First-principles data

PBE gives a neutral Si-site vacancy (4-fold site) in tetragonal ZrCuSi2 [P4/nmm, no. 129] (under -1% of biaxial strain in the (001) plane (on the ordered crystal's own axes), 32-atom cell, from the pure elements) a formation energy of 2.14 eV. GFN1-xTB (tight binding) predicts that a neutral vacancy in cubic Nb [Im-3m, no. 229] (32-atom cell, from the pure elements) has a formation energy of 0.59 eV. When Nb (Im-3m) is measured, the vacancy formation energy is 2.65 eV (by positron annihilation). PET-OMat-S+D3(BJ) (machine-learned potential) predicts that a neutral Ge-on-P antisite in chalcopyrite-type ZnGeP2 (32-atom cell, from the pure elements) has a formation energy of 1.26 eV. rSCAN gives a neutral interstitial Li atom in trigonal ordered Mg0.25Zn0.75O [P3m1, no. 156] (32-atom cell, from the pure elements) (remark: doubtful: it includes the strain energy of another functional's geometry) a formation energy of 0.13 eV. PBE+D3(BJ) predicts that a neutral S-on-Sn antisite (site 2 of 2) in HfTiSn2S8 [P3m1] (36-atom cell, from the pure elements) has a formation energy of 2.56 eV. LDA predicts that a neutral native Te interstitial in trigonal Te [P3_221, no. 154] (27-atom cell, from the pure elements) (remark: doubtful: it includes the strain energy of another functional's geometry) has a formation energy of 1.83 eV. r2SCAN gives a neutral Ni vacancy in nickeline (NiAs) [P63/mmc] (32-atom cell, Ni-rich) (remark: doubtful: it includes the strain energy of another functional's geometry) a formation energy of 0.89 eV. PBE predicts that a neutral N-on-C antisite in Hf3CN2 [I4/mmm] (30-atom cell, from the pure elements) has a formation energy of -1.16 eV. PBEsol gives a neutral Mg-site vacancy in rhombohedral ordered Mg0.5Hg0.5Te [R3m, no. 160] (28-atom cell, from the pure elements) a formation energy of 3.35 eV. PBEsol gives a neutral In-site vacancy in rhombohedral InBP2 [R3m, no. 160] (28-atom cell, from the pure elements) a formation energy of -0.25 eV. MACE-MPA-0 (machine-learned potential) predicts that a neutral Si-site vacancy (site 4 of 8) in triclinic SnGe3Si8 [P1, no. 1] (24-atom cell, from the pure elements) has a formation energy of 2.33 eV. r2SCAN predicts that a neutral Si-site vacancy (site 4 of 5) in hexagonal CSi5 [P-6m2, no. 187] (36-atom cell, C-rich) has a formation energy of 2.43 eV. PBEsol gives a neutral O-site vacancy (site 5 of 5) in monoclinic YScSi2O7 [C2/m, no. 12] (44-atom cell, from the pure elements) a formation energy of 5.84 eV. PBE gives a neutral Si-on-W antisite in orthorhombic TaWSi4 [Cmmm, no. 65] (36-atom cell, from the pure elements) (remark: doubtful: it includes the strain energy of another functional's geometry) a formation energy of 3.85 eV. PET-OMat-S (machine-learned potential) gives a neutral Ni-on-Si antisite in fluorite-type NiSi2 (24-atom cell, Ni-rich) a formation energy of -0.90 eV. PBEsol gives a neutral N-site vacancy (next to 3 Ga and 3 Sc) in trigonal Sc2GaN3 [P-3m1, no. 164] (under -0.5% of biaxial strain in the (0001) plane ({111} on the underlying cubic axes), 24-atom cell, from the pure elements) a formation energy of 2.68 eV. PBEsol gives a neutral Sn-on-Al antisite in hexagonal AlSnN2H [P-6m2, no. 187] (30-atom cell, from the pure elements) a formation energy of 2.55 eV. PBE gives a neutral N-site vacancy (next to 1 Al) in monoclinic ordered YSc1.5Al0.5N3 [Cm, no. 8] (36-atom cell, from the pure elements) (remark: doubtful: it includes the strain energy of another functional's geometry) a formation energy of 3.51 eV. PBE gives a neutral N vacancy (next to 3 Al, 1 Ga and 2 Sc) in Sc3GaAl4N8 [R-3m] (32-atom cell, from the pure elements) a formation energy of 3.37 eV. r2SCAN predicts that a neutral Si-on-Ge antisite in hexagonal ordered Ge1.5Si1.5N4 [P-6, no. 174] (28-atom cell, from the pure elements) (remark: doubtful: it includes the strain energy of another functional's geometry) has a formation energy of -2.59 eV. r2SCAN+rVV10 gives a neutral Mg-on-Cu antisite in S-phase MgCuAl2 (32-atom cell, from the pure elements) (remark: doubtful: it includes the strain energy of another functional's geometry) a formation energy of 1.94 eV. r2SCAN gives a neutral Te-on-Se antisite in Cd3Hg3Se2STe3 [Cm] (36-atom cell, from the pure elements) (remark: doubtful: it includes the strain energy of another functional's geometry) a formation energy of 0.24 eV. PET-OMat-S (machine-learned potential) predicts that a neutral Al-site vacancy in hexagonal BaAlGe [P-6m2, no. 187] (24-atom cell, from the pure elements) has a formation energy of 0.89 eV. LDA predicts that a neutral B interstitial in WMoSi4 [Pmmn] (24-atom cell, from the pure elements) (remark: doubtful: it includes the strain energy of another functional's geometry) has a formation energy of 2.69 eV.